Simulation summary

We ran r2SCAN on Mg2Pd5Bi [Pbam] and found that its shear modulus is 35 GPa and its Young's modulus is 97 GPa.

We ran r2SCAN on Fe2Co5Ga [Pbam] and found that its shear modulus is 60 GPa and its Young's modulus is 161 GPa.

When CeNiTeO6 [P4_2nm] is calculated with r²SCAN+U, the shear modulus is 57 GPa and the Young's modulus is 153 GPa.

When K2Na2Gd4Nb2O13 [C2/c] is calculated with r2SCAN, the shear modulus is 47 GPa and the Young's modulus is 122 GPa.

When Mo3N2 [C2/m] is calculated with r2SCAN, the shear modulus is 167 GPa and the Young's modulus is 431 GPa.

When Te2O3F2 [P-1] is calculated with r²SCAN+D4, the shear modulus is 23 GPa and the Young's modulus is 54 GPa.

We ran r²SCAN+U on ZnFe2O4 [Imma] and found that its shear modulus is 71 GPa and its Young's modulus is 189 GPa. Experiment gives ZnFe2O4 (Fd-3m) a shear modulus of 62.5 GPa (single crystal, Hill average of ultrasonic elastic constants of Watanabe et al.).

We ran r2SCAN on CaRh [Cmcm] and found that its shear modulus is 26 GPa and its Young's modulus is 69 GPa.